Calculated properties

AgCu₂ [No. 164] by PBEsol => average volume per atom 13.3 Å³ per atom
FeCo₄Ni₂ [No. 160] by MACE-MPA-0 (machine-learned potential) => average volume per atom 11.1 Å³ per atom
Ta₂MoN₃ [No. 187] by r2SCAN => average volume per atom 10.6 Å³ per atom
Au₄Li₂Pd [No. 71] by PET-MAD-S 1.6 (machine-learned potential) => average volume per atom 16.0 Å³ per atom
NiCuSb₂ [No. 164] by MACE-MPA-0 (machine-learned potential) => average volume per atom 18.7 Å³ per atom [expt.: volume 18.26 Å³/atom (diffraction)]
rubidium tetrachlorochromate(II) [No. 139] by MACE-MPA-0 (machine-learned potential) => average volume per atom 29.7 Å³ per atom [expt.: volume 29.78 Å³/atom (diffraction)]
Zn6Hg2S6TeSe [Imm2] by Stillinger-Weber (force field) => average volume per atom 22.6 Å³ per atom
Ga₂Se₅ [No. 12] by rVV10 => average volume per atom 25.8 Å³ per atom